Calculated properties

crystal & space group & case & theory & remark & result & experimental value \\
\hline
Al$_{2}$ScCNO & R$\bar{3}$m & - & DFT (LDA) & - & E$_{form}$ -1.85 eV atom⁻¹ & - \\
In$_{2}$Ni$_{4}$YLa & P$\bar{6}$m2 & - & DFT-r2SCAN & - & electronic DOS in a window of about ±0.2 eV centered on the Fermi energy 0.575 states/eV per atom & - \\
AuIr$_{2}$Ta & Immm & - & r2SCAN+SOC & - & calculated bandgap 0.00 eV & - \\
Hg$_{3}$CdS$_{3}$Te & R3m & - & WC & - & average volume per atom 27.5 Å³ per atom & - \\
CuCoS2 & P21/m & - & DFT-PBEsol & - & E$_{form}$ -0.38 eV atom⁻¹ & - \\
Al8Ge & I4/mmm & - & DFT-HSE06 & - & electronic DOS in a window of about ±0.2 eV centered on the Fermi energy 0.345 states/eV per atom & - \\
rutile SnO$_{2}$ & - & +1.2% [001]/[110] shear strain & rigid-ion Morse (force field) & without LO-TO splitting & top zone-centre optical mode 858 1/cm & unstrained SnO2 (rutile (cassiterite), P42/mnm): highest zone-centre phonon = 773 cm⁻¹ (Raman) \\
TiSn$_{4}$S$_{4}$Se$_{6}$ & P3m1 & - & DFT (LDA) & doubtful: the gap is so narrow that the bands may be inverted & electron effective mass 0.67 m_0 & - \\